DFT results

- Ag2 Mg3 P2 S1 (space group P4/mmm, #123): r2SCAN lattice constant a 3.883 angstrom, c lattice constant 9.516 angstrom, volumetric mass density 4.429 g/cc, mean NN distance 2.636 angstrom, shortest Ag–neighbor distance in the first coordination shell 2.746 angstrom, maximum first-shell bond length around silver 3.020 angstrom
- Au2 In1 Sc3 (space group P4/mmm, #123): HSE06 mean density of states in a window of roughly ±0.2 eV centred on EF 0.440 states/eV per atom
- Ge1 Nb2 Ti1 (space group Cmcm, #63): HSE06 bulk elastic modulus 174 GPa
- O6 Pb2 Ru1 Ta1 (space group P4/mmm, #123), at 15 GPa: HSE06 magnetization M 0.10 Bohr magnetons per atom
- Bi1 S2 Tl1 (space group R3m, #160): PBEsol bulk elastic modulus 43 GPa; vs experiment: Bi1 S2 Tl1 (R-3m): bulk modulus 37.6 GPa
- Ba2 Pb1 Sr1 Te4 (space group P2/m, #10): TASK (remark: doubtful) hole conductivity effective mass (directional harmonic mean) 0.769 m_0
- Cu5 V1 (space group Cmmm, #65): PBEsol+DMFT largest persistent d-electron local moment in the paramagnet 2.661 Bohr magnetons, largest unscreened (instantaneous) d-shell local moment 3.035 Bohr magnetons
- Hg1 S1 Te3 Zn3 (space group R3m, #160): Stillinger-Weber (force field) (remark: without LO-TO splitting) highest optical phonon frequency at Γ 398 cm-1